Calculated properties

## ITe, two-dimensional crystal
PBEsol results
effective mass of electrons: 0.20 m₀

## Sb2Te3 [R-3m], (0001) plane strained biaxially by +1.5%
r²SCAN+rVV10 results
remark: without LO-TO splitting
highest optical phonon frequency at Γ: 167 cm⁻¹
experiment: unstrained Sb2Te3 (rhombohedral, R-3m): highest zone-centre phonon = 165 cm⁻¹ (Raman spectroscopy)

## C2HfMoW [R3m]
PET-OMat-S (machine-learned potential) results
remark: without LO-TO splitting
highest optical phonon frequency at Γ: 617 cm⁻¹

## IrAl5 [R-3c], -1.6% biaxial strain in the (0001) plane
PBEsol results
DOS within ~0.4 eV of EF: 0.382 states/eV per atom
total energy per atom referenced to zero strain: 6.627 meV atom⁻¹
avg. in-plane stress (+ = tension): -4.641 GPa

## Mo3P4V [Pmm2]
PBEsol results
DOS within ~0.2 eV of EF: 0.554 states/eV per atom

## YCrSeO6 [P-31c]
PBE+U results
maximum local spin moment: 2.890 Bohr magnetons

## NaMgNdHg [F-43m], +2% uniaxial strain along [001]
PBEsol results
remark: not the ground state
volume: 26 Å^3/atom

## Ni3Ga4 [C2/m]
PET-OMat-S (machine-learned potential) results
volume: 15 Å^3/atom
experiment: Ni3Ga4 (Ia-3d): volume = 13.27 Å³/atom (diffraction)